Simulation summary

- Sc2Pt4GaGe (Amm2, #38): r²SCAN calculated band gap 0.00 eV
- PbGeTe2 (Pm, #6): HSE calculated band gap 0.91 eV
- AgMgGaTe3 (Cm): DD-r²SCANH with spin-orbit coupling calculated band gap 1.17 eV
- LaGeBO5 (P31): an optimally tuned hybrid with spin-orbit coupling calculated band gap 7.23 eV
- PdIrO4 (P2/m, #10): r²SCAN calculated band gap 0.00 eV
- Sr3CdO4 (R-3c, #167): TASK calculated band gap 2.65 eV
- Sr7Au5 (C2/m, #12): r²SCAN calculated band gap 0.00 eV
- ThRu2P2 (Pnma, #62): HSE06+D3 calculated band gap 0.63 eV
- kesterite Cu2ZnGeS4 (I-4, #82): r²SCANh calculated band gap 1.82 eV; vs observed: band gap = 2.25 eV (single crystal, spectroscopic ellipsometry at room temperature)
- cristobalite-like BPO4: r²SCAN0 calculated band gap 10.82 eV
- NdAlGe (I4_1md, #109): HSE (remark: 4f levels left out) calculated band gap 0.00 eV
- rubinite (Ca3Ti2Si3O12): r²SCAN calculated band gap 0.94 eV
- ordered ZnGe0.5Si0.5As2 (I-4, #82): QSGW calculated band gap 1.75 eV
- BaCuCl3 (Cmcm): HSE calculated band gap 3.99 eV
- Heusler Ru2FeSn: r²SCAN calculated band gap 0.00 eV
- BaZrTe3 (Pnma): HSE calculated band gap 0.29 eV